Calculated properties

With r2SCAN+rVV10, we obtain for In3PdMg (I4mm, No. 107) a volume of 21.3 Å³ per atom. With DFT-PBEsol, we obtain for PtHf44B90 (Cmmm, No. 65) a density of 11.40 g/cm³, an energy above competing phases of 22 meV/atom and a states at Fermi level of 0.10 per eV per atom. Calculations on the (010) surface of CaAuSn (Imm2) (slab: large) with RPBE yield an adsorption energy of H by RPBE of -0.269 eV. With r2SCAN+rVV10, we obtain for Sr2HgSe3 (Cc) a bulk modulus of 37 GPa. With r2SCAN+rVV10, we obtain for MgPr2Sb4 (P-4m2, No. 115) (remark: 4f moments left out) a magnetic moment of 0.00 μB per atom. With DFT-r2SCAN, we obtain for CrNiP (Pnma) a formation energy of -0.61 eV per atom. Calculations on LiCuHfSe3 (Pnma) with DFT-r2SCAN yield a magnetic moment of 0.00 μB per atom. Calculations on ordered In0.5Al0.5Se (I4/mcm, No. 140) with r2SCAN+rVV10 yield a formation energy of -0.83 eV per atom. With optB86b-vdW, we obtain for Al15BiAs16S48 (Cm, No. 8) a magnetic moment of 0.00 μB per atom. With r2SCAN, without spin-orbit coupling, over all directions, we obtain for ordered Cd0.75Zn0.25Se (P-43m, No. 215) an electron effective mass of 0.11 electron masses. Calculations on pyrite-type iridium(IV) oxide with DFT-r2SCAN yield a formation energy of -0.87 eV per atom. Measurements on IrO2 (P42/mnm) find a formation enthalpy of -240.2 kJ/mol. Calculations on Ni4Ta3 (I4/mmm, No. 139) with DFT-r2SCAN yield a shear modulus of 90 GPa and a Young's modulus of 240 GPa. With DFT-r2SCAN, we obtain for HfGe2 (Cmcm) a shear modulus of 74 GPa and a Young's modulus of 185 GPa. With evGW0 from r2SCAN, we obtain for baddeleyite-type niobium(V) oxynitride (P2_1/c, No. 14) a least direct gap by evGW0 of 2.70 eV. Experimentally, NbON (P21/c) has an optical gap of 2.1 eV (at an unstated temperature, on a film). Calculations on ordered YSe0.25S0.75 (P6_3/mmc, No. 194) with DFT-r2SCAN yield an elongation of the equilibrium shape of 1.1, a flatness of the equilibrium shape of 1, a share of the equilibrium shape on its main form of face of 47 %, a mean surface energy of the equilibrium shape of 0.94 J/m², a formation energy of a 5 nm particle of -2.048 eV per atom and a sphericity of the equilibrium shape of 0.95. Calculations on the (001) surface of SbO(AsO4) (P212121) with DFT-r2SCAN yield a surface energy of 1.05 J/m². With r2SCAN+U, we obtain for MnZnO3 (R-3, No. 148) a largest atomic moment of 2.65 μB, a magnetisation of 0.72 T and a lead of parallel spins over the best other order of 5 meV per magnetic atom. With DFT-PBEsol, we obtain for a (211)-oriented TiHf2Si2 surface (P4/mbm, No. 127) a work function of 4.02 eV. With DFT-r2SCAN, we obtain for the (114) surface of Mn3Co4Ge (I4/mmm) an adsorption energy of C by r2SCAN of 1.387 eV, an adsorption energy of CH3 by r2SCAN of 0.03 eV and an adsorption energy of C less that of CH3 by r2SCAN of 1.36 eV. With r2SCAN+rVV10, we obtain for a (31-1)-oriented PtGa3N20O56 surface (C2, No. 5) (remark: perhaps lowered by a distortion) a surface energy of 0.20 J/m². Calculations on the (100) surface of Dy2Te4SO14 (P-1) with HSE06, as a correction to r2SCAN+rVV10 (remark: 4f levels left out) yield an ionisation energy by HSE06 of 8.57 eV and an electron affinity by HSE06 of 3.67 eV. With DFT-r2SCAN, we obtain for Mn2EuO5 (Pbam, No. 55) a volume of 11.2 Å³ per atom. In the lab, Mn2EuO5 (Pbam) shows a volume of 11.26 Å³/atom (diffraction). With DFT-r2SCAN, we obtain for Hf2Ga (I4/mcm) a volume of 19.6 Å³ per atom. When it is measured, the volume is 19.74 Å³/atom (diffraction). Calculations on a (110)-oriented L12 Pt3Sc surface (Pm-3m, No. 221) with DFT-r2SCAN yield a work function of 4.49 eV. With DFT-r2SCAN, we obtain for a (100)-oriented Ba3Ge5 surface (Cmcm, No. 63) a surface energy of 0.63 J/m². With r2SCAN+rVV10, we obtain for BaSb2P (C2/m, No. 12) a density of 5.41 g/cm³, an energy above competing phases of 106 meV/atom, a cohesive energy of 3.48 eV/atom and a states at Fermi level of 0.13 per eV per atom. Calculations on Ni2MgF6 (P-31m, No. 162) (ion: F, by: vacancy, directions: 3) with a search for hops corrected in HSE06 (with a learned potential, which alone relaxed some or all structures) (remark: here with no correction for the supercell's size) yield a migration barrier for F by vacancies in all three directions, by HSE06 of 1.102 eV. Calculations on GaCoHf (P-62m, No. 189) with DFT-r2SCAN yield a formation energy of -0.52 eV per atom. Calculations on a (101)-oriented CoScGe surface (Pnma, No. 62) with RPBE (remark: on (101), O next to Sc, H to Co and Sc) yield a barrier to splitting adsorbed H2O in RPBE of 0.23 eV and a transition-state energy for splitting H2O in RPBE of -0.446 eV. Calculations on AgCsCO3 (Ibca, No. 73) with r2SCAN+rVV10 yield a density of 4.93 g/cm³, an energy above competing phases of -24 meV/atom and a cohesive energy of 4.78 eV/atom. Calculations on the (110) surface of Ba3Cu4Sb4 (Immm) with DFT-r2SCAN yield a surface energy of 0.44 J/m². With DFT-r2SCAN, we obtain for PdNi2Se2 (I4/mmm, No. 139) (remark: the magnetic order is undecided) a magnetic moment of 0.00 μB per atom.